Simulation summary

| Compound | Symmetry | Case | Functional | Mean atomic volume [Å3/atom] | measured |
|---|---|---|---|---|---|
| Zr₂CN | P4/mmm, No. 123 | - | DFT-PBE | 12.5 | - |
| NaSbF6 | Fm-3m | -1.5% uniaxial strain along [111] | TPSS | 18.8 | unstrained NaSbF6 (Fm-3m): volume 17.13 Å³/atom (diffraction) |
| RbLiSe | P4/nmm, No. 129 | - | DFT-PBEsol | 25.8 | - |
| φ-AgIn₂ | - | -0.5% isotropic strain within the (001) plane | DFT-PBEsol | 21.6 | unstrained AgIn2 (I4/mcm): volume 22.17 Å³/atom (diffraction) |
| ordered Sc₀.₅Al₀.₅N | P3m1, No. 156 | - | LAK | 12.6 | - |
| ordered Hf₀.₅Ti₀.₅C | P4/mmm, No. 123 | - | DFT-PBEsol | 11.1 | - |
| CaCd2P2 | P-3m1 | +2.4% biaxial strain in the (0001) plane | PBE+D4 | 22.9 | unstrained CaCd2P2 (P-3m1): volume 22.28 Å³/atom (diffraction) |
| hcp Zn | - | - | DFT-r2SCAN | 14.6 | volume 15.21 Å³/atom (diffraction) |
| ZnSiN₂ | R3m, No. 160 | +0.75% isotropic strain within the (0001) plane | vdW-DF | 11.3 | - |
| HfMoCP | P3m1 | - | DFT-r2SCAN | 13.7 | - |
| omega-Zr | P6/mmm | - | DFT-PBE | 23.5 | Zr (Im-3m): volume 23.72 Å³/atom (diffraction) |
| wurtzite HgS | - | - | DFT (LDA) | 24.6 | HgS (F-43m): volume 25.05 Å³/atom (diffraction) |
| Ga₂AlPAs₂ | I4̄m2, No. 119 | - | PBE+D4 | 21.9 | - |
| Ag₂PtCl₆ | Fm3̄m, No. 225 | - | DFT-r2SCAN | 23.0 | - |
| CdAu₃ | Pm3̄m, No. 221 | - | LAK | 19.8 | CdAu3 (P4/mmm): volume 17.46 Å³/atom (diffraction) |
| SrGaGeH | P3m1 | +1.5% biaxial strain in the (0001) plane | PET-OMAD-S+D3(BJ) (machine-learned potential) | 17.9 | - |
| Au₂AgSn | P6̄m2, No. 187 | - | DFT-PBEsol | 21.1 | - |
| wurtzite InN | P63mc | - | DFT-r2SCAN | 15.6 | volume 15.39 Å³/atom (diffraction) |
| YPd₂Si₂ | I4/mmm, No. 139 | - | DFT-PBEsol | 16.6 | - |
| Au | Fm3̄m, No. 225 | - | DFT-PBEsol | 17.0 | volume 16.96 Å³/atom (diffraction) |
| SrGaSnH | P3m1, No. 156 | +4.5% [0001] uniaxial strain | DFT-PBEsol | 22.0 | unstrained SrGaSnH (P3m1): volume 22.59 Å³/atom (diffraction) |
| niggliite (PtSn) | - | - | DFT-PBE | 20.9 | volume 19.81 Å³/atom (diffraction) |
| ZnLa | Pm3̄m, No. 221 | - | MACE-MPA-0 (machine-learned potential) | 26.7 | volume 26.37 Å³/atom (diffraction) |
| rock-salt ZrC | Fm3̄m, No. 225 | - | PET-OMat-S (machine-learned potential) | 13.1 | volume 12.98 Å³/atom (298 K, diffraction) |